DFT results

crystal	symmetry	case	theory	remark	result	lab value
Mg₂GeSiN₄	P2₁, #4	-0.5% equibiaxial strain in (010)	PBE0@PBE	-	theoretical smallest direct gap 5.746 eV	-
LaAgTa2O7	I-4m2	+1% uniaxial strain along [110]	PBE	-	strain energy 0.657 meV/atom; stress along the uniaxial loading direction (positive for tension) 1.542 GPa	-
Fe4Co3Pt	P4/mmm	-	EAM (force field)	doubtful: it relaxed to a cell whose proportions differ from the given one's by over 8%	volume per atom 12 Å3/atom	-
Mn3Fe3Sn2	P4mm	-	PET-OMat-S (machine-learned potential)	-	G_Hill 56.23 GPa; VRH Young's modulus 130.8 GPa; c11 95.22 GPa; c12 39.56 GPa; c13 51.92 GPa; c33 109.9 GPa	-
W₂Al₅N₇	P-6m2, #187	-	SCAN	-	mean density of states in a window of roughly ±0.4 eV centred on E_F 0.202 states/eV per atom	-
HfTiO4	P-3m1	-	PBEsol	-	effective mass of electrons 1.16 m_e	-
BaH2	Pnma	-	PBEsol	-	volume per atom 18 Å3/atom	volume 18.54 Å³/atom (diffraction)
Y₂PbZrO₆	R32, #155	-	PBE	-	direction-averaged hole mass m_h (harmonic mean) 2.514 m_e	-
NbNiCu2	F-43m	-	PET-OMat-S (machine-learned potential)	-	volume per atom 13 Å3/atom	-
SbNbO4	Pnna	-	MACE-MPA-0 (machine-learned potential)	-	formation energy from the elements -2.2 eV/atom	-
zirconium(IV) silicate	F-43m, #216	-	B3LYP	-	theoretical bandgap 6.6 eV	ZrSiO4 (amorphous): band gap 6.0 eV
Hf₂P	P-62m, #189	(0001) in-plane biaxial strain of +3%, no out-of-plane cell relaxation	MS2	-	mean density of states in a window of roughly ±0.2 eV centred on E_F 0.835 states/eV per atom	-
WMo3O8	Pmm2	-	rev-vdW-DF2	-	volume per atom 11 Å3/atom	-
HfV₄N₅	Immm, #71	-	PBE	-	mean density of states in a window of roughly ±0.2 eV centred on E_F 0.693 states/eV per atom	-
cadmium monoantimonide	Pbca, #61	+1.5% equibiaxial strain in (001)	MACE-MPA-0+D3(BJ) (machine-learned potential)	-	strain energy 3.036 meV/atom; average in-plane normal stress (+ tensile, − compressive) 1.106 GPa	-
MnBi₂Te₄	R-3m, #166	(0001) in-plane biaxial strain of +3%, no out-of-plane cell relaxation	LDA	-	magnetization M 0.7 μB/atom	-
TiTa₂NbO₈	Immm, #71	at 4 GPa	TPSS	-	mean density of states in a window of roughly ±0.4 eV centred on E_F 0.506 states/eV per atom	-
SnSi₂Ge₃	Imm2, #44	-	r2SCAN	-	theoretical smallest direct gap 0.812 eV	-
zincblende indium monoarsenide	F-43m, #216	-2.4% equibiaxial strain in (001)	PBE	-	strain energy 7.621 meV/atom; average in-plane normal stress (+ tensile, − compressive) -1.776 GPa	-
FeCoTi4O8	F-43m	-	PBEsol	-	crystal density 4.947 g/cm³; unit-cell parameter a 8.354 Å	-
Mg₂AsI	R3m, #160	-3% [11-20] uniaxial strain	GW (G0W0@PBEsol)	-	theoretical smallest direct gap 1.454 eV	-
Pb7S4Se3	R3m	-	RPBE	doubtful	effective mass of electrons 0.17 m_e	-
Sn₂GeSi	Pmm2, #25	+1% strain along [001], no Poisson relaxation	MACE-MPA-0 (machine-learned potential)	-	strain energy 0.664 meV/atom; stress along the uniaxial loading direction (positive for tension) 0.748 GPa	-
CoNi₃Ge₂Si₂	Pm, #6	-	PBE	-	mean density of states in a window of roughly ±0.2 eV centred on E_F 0.308 states/eV per atom	-